[rVV10] SnGeSe2 [Pmc21], under uniaxial strain of -1.5% in the [100] direction: calculated Eg (direct) = 0.988 eV
[PET-OMat-S+D3(BJ) (machine-learned potential)] LaScAl2O6 [Imm2], under biaxial strain of +1.5% in the (010) plane: volume per atom = 10.5 Å³ per atom
[MS2] TaSSe, 2D form: density of states within about 0.2 eV of the Fermi energy = 0.798 states/eV per atom
[AM05] B2 MgPd, under uniaxial strain of +2% in the [001] direction: volume per atom = 15.7 Å³ per atom; vs experiment: unstrained MgPd (Pm-3m): volume 15.19 Å³/atom (diffraction)
[r2SCAN meta-GGA] CsRbHfF6 [P3m1], under uniaxial strain of +1% in the [11-20] direction: calculated Eg (direct) = 7.883 eV
[r2SCAN meta-GGA] MnCo2TiF10 [P21/c]: calculated gap between occupied and unoccupied bands at the sampled k-points (may overestimate the band gap, reported as 0 below 0.1 eV) = 0.94 eV
[DFT-LDA] GeBi4Te7 [P-3m1], -1.5% uniaxial strain along [0001]: volume per atom = 31.4 Å³ per atom
[MACE-MPA-0 (machine-learned potential)] Pb2SnHgTe4 [I4/mmm]: volume per atom = 33.3 Å³ per atom
[DFT (PBE)] CdZn2Se3 [P3m1]: volume per atom = 25.5 Å³ per atom
[PBE+U] Li4FeOsO6 [C2]: unit-cell parameter a = 5.161 angstrom, lattice constant b = 8.909 angstrom, c-axis lattice parameter = 5.156 angstrom, β (conventional cell) = 109.8 deg
[r2SCAN+rVV10] Ga2TeSe [P63mc], +1.5% biaxial strain in the (0001) plane: volume per atom = 28.1 Å³ per atom
[DFT (PBE)] AgPd6AuSn4 [P-3m1], at a pressure of 6 GPa: unit-cell parameter a = 4.563 angstrom, c-axis lattice parameter = 11.35 angstrom, density = 11.51 g/cm³, average nearest-neighbor distance = 2.721 angstrom, shortest Ag–X distance (X in the first shell) = 2.820 angstrom, longest Ag bond length in the first coordination shell = 3.100 angstrom
[r2SCAN+SOC] Ti2Ir3Pt3B2 [P4mm], at 3 GPa: calculated energy gap = 0.00 eV
[DFT (PBEsol)] AuCu2 [Fd-3m]: density of states within about 0.2 eV of the Fermi energy = 0.332 states/eV per atom
[DFT (PBE)] Ag3Se2 [P-421m] (remark: doubtful: it includes the strain energy of another functional's geometry): E_form = -0.04 eV atom⁻¹
[optB88-vdW] CdZn2SeTe2 [Cm] (remark: doubtful: it includes the strain energy of another functional's geometry): E_form = -0.50 eV atom⁻¹
[MACE-MPA-0 (machine-learned potential)] TiWRuAl2 [I4mm], under uniaxial strain of +1% in the [100] direction: energy relative to the unstrained structure = 0.879 meV/atom, uniaxial tensile stress (negative in compression) = 1.878 GPa
[DFT (PBE)] NbRh2 [P6422], at a pressure of 4.5 GPa: volume per atom = 15.2 Å³ per atom
[DFT (PBE)] rutile-type CaBr2 [P42/mnm], under uniaxial strain of -2% in the [110] direction: average electron effective mass = 0.62 m_e
[DFT (PBEsol)] PtNiCu2 [R-3m]: density = 12.86 g/cm³, average nearest-neighbor distance = 2.504 angstrom, unit-cell parameter a = 2.621 angstrom, c-axis lattice parameter = 24.79 angstrom, avg. NN distance at the Pt site (12 neighbors) = 2.640 angstrom
[DFT (PBE)] Ce2YScO6 [P3m1], at 8 GPa: largest local magnetic moment (spin contribution) = 0.810 μ_B
[DFT (PBE)] Fe2RhCo [Cmcm], +3% biaxial strain in the (001) plane, other dimensions held (remark: doubtful): energy relative to the unstrained structure = 27.96 meV/atom
[DFT (PBEsol)] In4AsSb3 [P-43m], constrained to the Ga4AsSb3 lattice: lowest optical phonon frequency at Γ (imaginary shown as negative) = -44.30 cm⁻¹
[PBE+D3(BJ)] TaWS4 [P-6m2], under biaxial strain of -0.5% in the (0001) plane: volume per atom = 17.9 Å³ per atom